| compound | symmetry | system | functional | remark | result | measured |
|---|---|---|---|---|---|---|
| OsIn3 | P42/mnm, no. 136 | - | r2SCAN+rVV10 | - | average volume per atom 22.5 Å3/atom | - |
| AgCuCdSiTe4 | I-4 | As on Te's site | the study of a defect (r2SCAN+rVV10, against HSE06's band edges) | - | mid-gap defect formation energy in the most favourable chemical-potential limit 0.65 eV | - |
| AgHg2GaSe4 | I-42m, no. 121 | - | HSE06+D3 | - | average volume per atom 26.0 Å3/atom | - |
| Nd3Ir | Pnma | - | r2SCAN+rVV10 | - | calculated density 8.87 g/cm³; energy relative to the most stable decomposition products 2 meV per atom; D(EF) 0.98 per eV per atom | - |
| Hg2NpO4 | P-1, no. 2 | - | r2SCAN+rVV10 | - | calculated density 10.10 g/cm³; energy relative to the most stable decomposition products 14 meV per atom; atomisation energy per atom 4.37 eV atom⁻¹ | - |
| CdZn3Se4 | I-42m | - | HSE06 hybrid DFT | - | calculated Eg 2.11 eV | CdZn3Se4 (alloy, F-43m): band gap = 2.46 eV (film, 15 K, photoluminescence) |
| AuInTe2 | I-42d, no. 122 | (101) surface plane, slab: large | BEEF-vdW, on RPBE's structures | relaxed again to a volume 9% larger than its try's | ΔE_ads of H* (DFT, BEEF-vdW) 0.72 eV; ΔE_ads of S* (DFT, BEEF-vdW) 0.29 eV; E_ads(H) − E_ads(S) (BEEF-vdW) 0.43 eV | - |
| double perovskite La2NiTiO6 | - | - | r2SCAN+U | - | formation energy -3.25 eV atom⁻¹ | - |